formula  symmetry  case  experiment  theory  remark  result
tetragonal WSi$_{2}$  #139  Sn substituting for Si (Sn$_{Si}$), substitution level 1/18  -  PBEsol  -  substitution energy 2.2 eV
CoAg  P-6m2  (11-20) surface, 9.3 Å film  -  r2SCAN  doubtful  spin polarization near E$_{F}$ -56.25 %
Janus SnSSe  -  -  -  PBE+D3(BJ)  -  lattice parameter a 3.750 angstrom; length of lattice vector c 5.907 angstrom
Cu2O  Pn-3m  (111) surface, 12.4 Å film  Cu2O (cuprite, Pn-3m): electron affinity = 3.1 eV (300 K, approximate)  PBEsol  -  CBM depth below vacuum 4.4 eV
W$_{2}$MoSi$_{6}$ (tungsten molybdenum silicide)  #21  -  -  PET-OMAD-S (machine-learned potential)  -  V/N 13 Å^3/atom
NaSn$_{5}$ intermetallic  #113  W substituting for Na (W$_{Na}$), substitution level 1/4  -  PBEsol  -  substitution energy 4.3 eV
PbI2  -  sheet  -  PBEsol  -  calculated electronic band gap 2.5 eV
CdZn5S3Se3  P3m1  Sb substituting for S (site 2 of 3), 1 in 9  -  MS2  doubtful: the moment doesn't fit the electron count, so bands are partly filled on this k-mesh  M$_{tot}$ per cell 0.556 μ_B; highest spin moment of any atom 0.113 μ_B
ordered Mg$_{0.5}$Zn$_{0.5}$O  #166  neutral Zn vacancy (V$_{Zn}$), -1.6% biaxial strain in the (0001) plane (cubic {111}), 28-atom supercell  -  PBE  doubtful: the moment doesn't fit the electron count, so bands are partly filled on this k-mesh  M$_{tot}$ per cell 1.286 μ_B; highest spin moment of any atom 0.089 μ_B
Ge2SiN4  I-42d  S substituting for N, 1 in 16  -  MACE-MPA-0 (machine-learned potential)  -  substitution energy 2.1 eV
TlAlSSe (11$\bar{2}$0)  #160  3.7 Å thick film  -  LDA  -  CBM depth below vacuum 4.4 eV
In$_{3}$GaSe$_{3}$S$_{3}$  #1  -  -  PBE  -  mixing enthalpy with respect to R3 In$_{3}$GaS$_{6}$ and R3 In$_{3}$GaSe$_{6}$ 5.780 meV/atom
Sc$_{5}$GaN$_{6}$ (scandium gallium nitride)  #12  (100) facet, 20.3 Å thick film  -  vdW-DF2  -  valence band maximum below the vacuum level 3.7 eV
Ca$_{3}$H$_{2}$I$_{4}$ (100)  #139  17.9 Å thick film  -  MACE-MPA-0+D3(BJ) (machine-learned potential)  -  surface energy per unit area 0.3 J/m2
YAlO$_{3}$ (yttrium aluminum oxide)  -  (11$\bar{2}$0) thin film, ~11 Å thick, outermost O replaced by Se  -  revPBE  -  valence band maximum below the vacuum level 6.9 eV
Nb (111)  -  4.8 Å thick film  Nb (Im-3m): mean surface energy = 2.1 J/m² (high temperature, near melting point)  PET-OMAD-S (machine-learned potential)  -  surface energy per unit area 2.6 J/m2
In2Ga2AlP5  Cm  Zn substituting for Ga (site 1 of 2), 1 in 6  -  PBEsol  -  calculated widest band gap in the vicinity of the Fermi level 0.803 eV; calculated energy of the lowest unoccupied state relative to the highest occupied state 0.000 eV
ordered ZnTe$_{0.25}$Se$_{0.75}$  #215  -  -  PBE  -  formation enthalpy -0.6 eV atom⁻¹
GeSSe  #156  two-dimensional crystal, 2 layers thick  -  HSE06  doubtful: the step to a band edge, which was taken from another method's bands, may not hold here  CBM depth below vacuum 5.9 eV
Ba2N  R-3m  neutral N vacancy, 36-atom cell  -  PBEsol  -  electronic density of states near the Fermi level (within about 0.4 eV) 0.660 states/eV per atom
Si$_{2}$CGe (100)  #31  5.2 Å thick film  -  PBEsol  doubtful: it includes the strain energy of another functional's geometry  surface energy per unit area 1.5 J/m2
Fe$_{2}$PtNi intermetallic  #47  (110) facet, 8.5 Å thick film  -  LDA  -  electronic density of states near the Fermi level (within about 0.2 eV) 0.905 states/eV per atom; spin polarization near E$_{F}$ -57.46 %; highest spin moment of any atom 2.843 μ_B
Sc$_{2}$O$_{3}$ (scandium oxide)  #167  -  Sc2O3 (Ia-3): band gap = 6.3 eV  PBE  -  calculated electronic band gap 4.1 eV
alpha-GeSe  -  two-dimensional crystal, 2 layers thick  GeSe (orthorhombic (GeS-type, Pnma)): ionisation energy = 5.47 eV (photoemission)  PBE  -  valence band maximum below the vacuum level 4.5 eV